{"formula": "CdZnLa", "sg": "P6₃/mmc", "xc": "DFT (LDA)", "remark": "doubtful: the cell and its end members may not have kept one structure", "mixing energy relative to LaCd₂ and LaZn₂ in the P6/mmm structure [meV per atom]": 31.59}
{"formula": "AlGa₂HgBa", "sg": "I-4m2", "case": "on the lattice of BaZnGa2Al", "xc": "PET-MAD-S 1.6 (machine-learned potential)", "lowest optical phonon frequency at Γ (imaginary shown as negative) [cm^-1]": 51.13}
{"formula": "AlInAg₂O₂Se₂", "sg": "P1", "xc": "MACE-MPA-0 (machine-learned potential)", "remark": "without LO-TO splitting", "maximum zone-center phonon frequency (no LO-TO splitting) [cm^-1]": 750}
{"formula": "WMoIrRh", "sg": "Pmmm", "xc": "HISS", "theoretical electronic band gap [eV]": 0.00}
{"formula": "BSe", "sg": "R-3m", "xc": "MACE-MPA-0+D3(BJ) (machine-learned potential)", "remark": "doubtful: it relaxed to a cell whose proportions differ from the given one's by over 8%", "volume [Å^3/atom]": 18.2}
{"formula": "BaMg2Ag2", "sg": "I4/mmm", "xc": "DFT-PBEsol", "formation energy from the elements [eV atom⁻¹]": -0.22}
{"formula": "Ca₂PI", "sg": "R3m", "measured": "Ca2PI (R-3m): volume = 29.75 Å³/atom (diffraction)", "xc": "DFT-r2SCAN", "volume [Å^3/atom]": 30.3}
{"formula": "2H-WS₂", "measured": "band gap = 1.4 eV (bulk, indirect)", "xc": "evGW0@r2SCAN", "theoretical electronic band gap [eV]": 1.52}